First-principles data

Within DFT (PBE), Al7P3As4 in C2 is found to have a mean atomic volume of 22.3 Å³ per atom.

Within DFT (PBE), VLi8O6 in R-3 (under biaxial strain of +2% in the (0001) plane) is found to have a mean atomic volume of 8.5 Å³ per atom.

Sn3Ni2Co4Fe3 in P-3m1 was studied in PET-OMat-S (machine-learned potential), where its mean atomic volume equals 13.5 Å³ per atom.

Within DFT (PBEsol), ordered Sc0.4In0.2Al0.4N in Imm2 (Imm2-type order, 37% pairs of dissimilar atoms) is found to have a mean atomic volume of 10.4 Å³ per atom.

In2Mg2O5 in P63/mmc (under biaxial strain of -2% in the (11-20) plane) was studied in PET-MAD-S 1.6 (machine-learned potential), where its mean atomic volume equals 12.7 Å³ per atom.

Al3Zr3C5 in P63/mmc ([0001] axis strained uniaxially by +2%) was studied in r2SCAN meta-GGA, where its mean atomic volume equals 12.4 Å³ per atom.

Within DFT-LDA, ordered In0.75Ga0.25Se0.75S0.25 in P3m1 (under biaxial strain of -1.5% in the (0001) plane) is found to have a mean atomic volume of 25.9 Å³ per atom.

Ti2CO2 in I-4m2 (+2% uniaxial strain along [100]) was studied in PET-MAD-S 1.6 (machine-learned potential), where its mean atomic volume equals 12.7 Å³ per atom.

epsilon-CoSi (under biaxial strain of +1% in the (001) plane) was studied in DFT-LDA, where its mean atomic volume equals 10.4 Å³ per atom.

Co10Ti2Nd in Immm was studied in DFT (PBE), where its mean atomic volume equals 12.9 Å³ per atom.

VMnO4 in P21/c was studied in MACE-MPA-0 (machine-learned potential), where its mean atomic volume equals 10.7 Å³ per atom.

cubic GeTe in Fm-3m was studied in rev-vdW-DF2, where its mean atomic volume equals 28.0 Å³ per atom. Experiment gives it a volume of 26.81 Å³/atom (diffraction).

ordered Ge0.5Si0.5O2 in P21 (at p = 4 GPa) was studied in r2SCAN meta-GGA, where its mean atomic volume equals 13.5 Å³ per atom.

ordered GeSn1.5Si0.5N4 in Pm was studied in DFT (PBE), where its mean atomic volume equals 14.5 Å³ per atom.

Within DFT (PBE), SrY2SnO6 in R32 is found to have a mean atomic volume of 15.6 Å³ per atom.

zinc-blende Si0.5Ge0.5 in F-43m was studied in PET-OMat-S (machine-learned potential), where its mean atomic volume equals 22.0 Å³ per atom.

TaScLi2S4 in P2/m ([010] axis strained uniaxially by +1.5%) was studied in DFT (PBE), where its mean atomic volume equals 17.1 Å³ per atom.

Within DFT (PBE), AlCuNBr in R3m is found to have a mean atomic volume of 18.3 Å³ per atom.

Janus SnSSe was studied in PBE+D3(BJ), where its mean atomic volume equals 24.0 Å³ per atom.

VTa3C4 in Pm-3m was studied in rev-vdW-DF2, where its mean atomic volume equals 10.7 Å³ per atom.

alumotantite (TaAlO4) (under biaxial strain of -1% in the (010) plane) was studied in PET-MAD-S 1.6 (machine-learned potential), where its mean atomic volume equals 9.9 Å³ per atom. In the lab, unstrained TaAlO4 (Pbcn) shows a volume of 10.06 Å³/atom (diffraction).

Within r²SCAN+D3(BJ), TiMoS4 in P-6m2 (-1.5% biaxial strain in the (0001) plane) is found to have a mean atomic volume of 18.0 Å³ per atom.

Bi3Ni4Sb in P-6m2 ([1-100] axis strained uniaxially by -3%) was studied in DFT (PBEsol), where its mean atomic volume equals 18.2 Å³ per atom.

Sn2ThO6 in P-31m was studied in SevenNet-0 (machine-learned potential), where its mean atomic volume equals 14.3 Å³ per atom.

Within SevenNet-l3i5 (machine-learned potential), PtIrSi2 in Pmn21 is found to have a mean atomic volume of 15.0 Å³ per atom.

ordered Hg0.75Zn0.25S0.5Se0.5 in Cm was studied in r2SCAN meta-GGA (remark: doubtful), where its mean atomic volume equals 26.1 Å³ per atom.

Within GFN1-xTB (tight binding), Si3C5 in P-43m is found to have a mean atomic volume of 9.7 Å³ per atom.

Cu6SeS5 in Cm (under biaxial strain of -2.4% in the (010) plane) was studied in PET-OMat-S (machine-learned potential), where its mean atomic volume equals 17.0 Å³ per atom.

L12 Fe3Pd in Pm-3m was studied in PET-OMat-S (machine-learned potential), where its mean atomic volume equals 12.9 Å³ per atom. Experiment gives it a volume of 13.91 Å³/atom (diffraction).

Within DFT (PBE), WS3 in P21/c is found to have a mean atomic volume of 28.3 Å³ per atom.

TiSiC2 in P63mc was studied in PET-MAD-S 1.6 (machine-learned potential), where its mean atomic volume equals 11.7 Å³ per atom.

Within SCAN, rock-salt TaN is found to have a mean atomic volume of 10.5 Å³ per atom. Experimentally, TaN (P6/mmm) has a volume of 11.28 Å³/atom (diffraction).